Computed values

At the DFT-HSE06 level, MnAl [Pm-3m] (-0.8% biaxial strain in the (110) plane) shows an average volume per atom of 14.7 Å³/atom.

When TiO2 (I41/amd) is measured, the volume is 11.17 Å³/atom (diffraction). According to DFT-r2SCAN, anatase (TiO₂) has an average volume per atom of 11.5 Å³/atom.

According to DFT-HSE06, Ca2YSe3 [C2/m] has an average volume per atom of 25.0 Å³/atom.

According to rVV10, AuNO₂F₆ [P2/m, #10] (at 1 GPa) has an average volume per atom of 12.6 Å³/atom.

At the DFT-HSE06 level, TaMo6 [R-3m] shows an average volume per atom of 15.7 Å³/atom.

At the DFT-HSE06 level, SnSi₄Ge₂C [Pm, #6] (-1% biaxial strain in the (001) plane) shows an average volume per atom of 19.1 Å³/atom.

Experimentally, unstrained SrAuSb (P63/mmc) has a volume of 27.40 Å³/atom (diffraction). At the DFT-r2SCAN level, SrAuSb [P-6m2] (+0.8% uniaxial strain along [11-20]) shows an average volume per atom of 28.4 Å³/atom.

At the WC level, Cs₂PdF₃Cl [Amm2, #38] shows an average volume per atom of 25.7 Å³/atom.